Computed values

- wurtzite GaN (P63mc), on the lattice of AlN: PBE frequency of the lowest Γ-point optical mode (negative values denote imaginary frequencies) 129.0 cm-1, orientationally averaged electronic relative permittivity εr,∞ 5.438, mean long-wavelength refractive index 2.332, refractive index difference ne − no 0.021; vs observed: unstrained GaN (hexagonal, P63mc): electronic permittivity = 5.35 (298 K); unstrained GaN (wurtzite, P63mc): refractive index = 2.3 (at 1550 nm)
- Ca2ZrTiO6 (P4/mmm): PBE frequency of the lowest Γ-point optical mode (negative values denote imaginary frequencies) -205.4 cm-1, orientationally averaged electronic relative permittivity εr,∞ 5.321
- Ta3Nb (Fm-3m): PBEsol frequency of the lowest Γ-point optical mode (negative values denote imaginary frequencies) 128.2 cm-1
- PtPd2NiSi2 (P3m1, trigonal): PBEsol electronic DOS in a window of about ±0.2 eV centered on the Fermi energy 0.351 states/eV per atom
- GaAlAsSb (R3m, rhombohedral), +2% biaxial strain in the (10-10) plane: HSE06@PBE calculated smallest valence-to-conduction band gap at the same k-point 0.720 eV
- SnSi4C5 (I-4m2): HSE06 calculated smallest valence-to-conduction band gap at the same k-point 2.087 eV
- Y2Ni2BiSb (R3m, rhombohedral), +3% biaxial strain in the (0001) plane: PBEsol (remark: doubtful: the gap is so narrow that the bands may be crossed or inverted) calculated smallest valence-to-conduction band gap at the same k-point 0.784 eV
- Pb2TiSnO6 (P4mm, tetragonal), +1% biaxial strain in the (001) plane: PBEsol out-of-plane strain ε⊥ for the (001) orientation -1.229 %
- fcc cobalt: r2SCAN volume per atom 11 Å^3/atom; vs observed: volume = 11.13 Å³/atom (diffraction)
- Cd2Hg2S3Se (P3m1, trigonal), +2% biaxial strain in the (10-10) plane: PET-OMat-S (machine-learned potential) (remark: without LO-TO splitting) highest optical phonon frequency at Γ 262 cm-1
- Sc2GeSiO7 (Cm, monoclinic), +4.5% shear strain between [010] and [001]: PBE me* 2.42 m₀
- HfSnS2Se2 (P3m1, trigonal): rVV10 calculated smallest valence-to-conduction band gap at the same k-point 1.206 eV
- K5AgS3 (P-62m): HSE06@PBE calculated smallest valence-to-conduction band gap at the same k-point 2.197 eV
- aluminum nitride (F-43m, cubic), +2% biaxial strain in the (111) plane, other dimensions held: PBE0 calculated smallest valence-to-conduction band gap at the same k-point 5.548 eV; vs observed: AlN (F-43m): smallest direct gap = 5.93 eV (film, spectroscopic ellipsometry)
- Zn3P2O8 (C2/c, monoclinic), +2.4% uniaxial strain along [010]: PBE total energy per atom referenced to zero strain 1.451 meV per atom, uniaxial normal stress (compression negative) 1.534 GPa
- Cs2Ag4Cl4IBr (Pm, monoclinic), -1.6% uniaxial strain along [001]: PBEsol total energy per atom referenced to zero strain 0.121 meV per atom, uniaxial normal stress (compression negative) -0.079 GPa